Calculated properties

| Crystal | Space group | System | Method | Remark | Result | experiment |
|---|---|---|---|---|---|---|
| Na2LuAgI6 (sodium lutetium silver iodide) | Fm-3m | - | PBE0@PBE | - | computed smallest direct gap 3.794 eV | - |
| AgTaO3 | Pm-3m | - | GW (G0W0@LDA) | - | computed smallest direct gap 3.897 eV | - |
| In2TeSe | R3m | - | PBE+D3(BJ) | - | compression modulus 25 GPa | - |
| VPtTe4 (vanadium platinum telluride) | P2/m | (001)-plane biaxial strain: -1.2% | DFT (PBEsol) | - | first-shell V bond distance (max.) 2.704 Å; strain along the (001) plane normal 1.259 % | - |
| Ni-Pt compound NiPt | R-3m | - | DFT (r2SCAN) | - | net spin moment 0.56 Bohr magnetons per atom | Ni0.5Pt0.5 (alloy, Fm-3m): saturation moment per atom 0.22 μB (average moment per atom) |
| Si5GeSb8 | Pm | - | PET-OMAD-S (machine-learned potential) | - | formation energy from the elements 0.37 eV atom⁻¹ | - |
| NaNb4O5F | P4/mmm | (001)-plane biaxial strain: +1% | WC | - | electronic density of states near the Fermi level (within about 0.4 eV) 0.244 states/eV per atom | - |
| MgHgZn2S4 (magnesium mercury zinc sulfide) | P3m1 | - | MACE-MPA-0 (machine-learned potential) | - | cell volume per atom 22.6 A^3/atom | - |
| Hf2ZrTiO8 (hafnium zirconium titanium oxide) | P-4m2 | - | DFT (PBE) | doubtful: it includes the strain energy of another functional's geometry | formation energy from the elements -3.24 eV atom⁻¹ | - |
| GeSi3C3Sn | Pmm2 | - | PET-MAD-S 1.6 (machine-learned potential) | - | cell volume per atom 13.5 A^3/atom | - |
| AlB2-type MgB2 | P6/mmm | - | PET-OMat-S (machine-learned potential) | - | lowest optical-branch frequency at the BZ center (negative for an imaginary mode) 325.7 cm^-1 | - |
| CaSSe4 | Pmn21 | - | rev-vdW-DF2 | doubtful | harmonic mean of the directional hole effective masses 0.416 m0 | - |
| germanium monoxide | - | atomically thin sheet | WC | - | IP 5.58 eV | - |
| brannerite-type zinc metavanadate | - | -1.2% strain applied along the [010] axis | DFT (r2SCAN) | - | harmonic mean of the directional hole effective masses 1.280 m0 | - |
| ZnSn3O4 (zinc tin oxide) | I4mm | - | optB88-vdW | without LO-TO splitting | highest-frequency Γ mode without LO–TO splitting 546 cm^-1 | - |
| K2TaNbO6 (potassium tantalum niobium oxide) | P4/mmm | - | DFT (PBEsol) | - | vt (polycrystal) 4.610 km/s; Debye temperature derived from elastic moduli 652.5 K | - |